## InBr in #63
DFT (PBEsol) results
remark: doubtful
mean clamped-ion dielectric constant: 8.883
isotropically averaged refractive index n(λ → ∞): 2.981
lab value: electronic permittivity 6.5

## anatase HfO2
DFT (PBE) results
mean clamped-ion dielectric constant: 4.080
lab value: HfO2 (phase not stated): electronic permittivity 4 (refractive index squared)

## PbFCl-type BaFBr
DFT-LDA results
mean clamped-ion dielectric constant: 3.276
isotropically averaged refractive index n(λ → ∞): 1.810
Δn (n_e − n_o): -0.025
lab value: refractive index 1.724 (powder, at 589 nm, along c, grain immersion in white light)

## Al2PAs in R3m
DFT-LDA results
mean clamped-ion dielectric constant: 8.927
isotropically averaged refractive index n(λ → ∞): 2.988

## ordered Hf0.5Ti0.5O2 in #65, 1/1 SL
DFT (PBEsol) results
mean clamped-ion dielectric constant: 6.222
isotropically averaged refractive index n(λ → ∞): 2.494
lab value: Hf0.5Ti0.5O2 (orthorhombic, Pbcn): refractive index 2.2 (film, at 550 nm, annealed, XPS Hf:Ti 0.38:0.62)

## anatase-type ZrO2 in I41/amd
DFT (PBE) results
mean clamped-ion dielectric constant: 4.438
lab value: ZrO2 (phase not stated): electronic permittivity 4.8 (refractive index squared)

## AlGaPAs in #160, 1/1 SL
DFT (PBEsol) results
remark: doubtful
mean clamped-ion dielectric constant: 10.34
isotropically averaged refractive index n(λ → ∞): 3.216

## rock-salt NaCl in #225
r2SCAN meta-GGA results
mean clamped-ion dielectric constant: 2.422
isotropically averaged refractive index n(λ → ∞): 1.556
Δn (n_e − n_o): 0.000
lab value: electronic permittivity 2.25 (table mostly at 300 K), refractive index 1.5442 (at 589 nm, 293 K)

## Al2LaSbO6 in #123, 1/1 SL
DFT (PBEsol) results
mean clamped-ion dielectric constant: 6.690
isotropically averaged refractive index n(λ → ∞): 2.587
Δn (n_e − n_o): -0.093

## rock-salt CsCl in Fm-3m
DFT (PBEsol) results
mean clamped-ion dielectric constant: 2.501
isotropically averaged refractive index n(λ → ∞): 1.581
Δn (n_e − n_o): 0.000
lab value: refractive index 1.543 (rock-salt, at 486 nm, high-temperature phase); CsCl (Pm-3m): electronic permittivity 2.62 (optical frequencies)

## In2AlGaO6 in #146, 1/1 SL
DFT (PBE) results
mean clamped-ion dielectric constant: 4.497
isotropically averaged refractive index n(λ → ∞): 2.121

## InI in #63
DFT (PBEsol) results
remark: doubtful
mean clamped-ion dielectric constant: 11.25
isotropically averaged refractive index n(λ → ∞): 3.355
lab value: electronic permittivity 7.7

## Li6O2BrCl in #123, 1/1 SL
DFT (PBEsol) results
mean clamped-ion dielectric constant: 3.471
isotropically averaged refractive index n(λ → ∞): 1.863
Δn (n_e − n_o): -0.004

## WSeS in #187, 4/4 SL
PBE+D3(BJ) results
mean clamped-ion dielectric constant: 12.43
isotropically averaged refractive index n(λ → ∞): 3.525

## matlockite-type BaFI in #129
DFT-LDA results
mean clamped-ion dielectric constant: 3.686
isotropically averaged refractive index n(λ → ∞): 1.920
Δn (n_e − n_o): -0.058

## ScAlB2N4 in #156, 1/1 SL
DFT (PBEsol) results
mean clamped-ion dielectric constant: 6.491

## MoWS2Te2 in #156, 1/1 SL
PBE+D3(BJ) results
mean clamped-ion dielectric constant: 15.65
isotropically averaged refractive index n(λ → ∞): 3.957

## AlInGaP2As in #25, 1/1 SL
DFT (PBE) results
remark: doubtful
mean clamped-ion dielectric constant: 10.94
isotropically averaged refractive index n(λ → ∞): 3.307

## KNaTaNbO6 in R3, 1 + 1 superlattice
DFT (PBE) results
mean clamped-ion dielectric constant: 5.271
isotropically averaged refractive index n(λ → ∞): 2.296
Δn (n_e − n_o): -0.062

## Ba2F2IBr in #99, 1/1 SL
DFT (PBE) results
mean clamped-ion dielectric constant: 3.369
isotropically averaged refractive index n(λ → ∞): 1.835
Δn (n_e − n_o): -0.047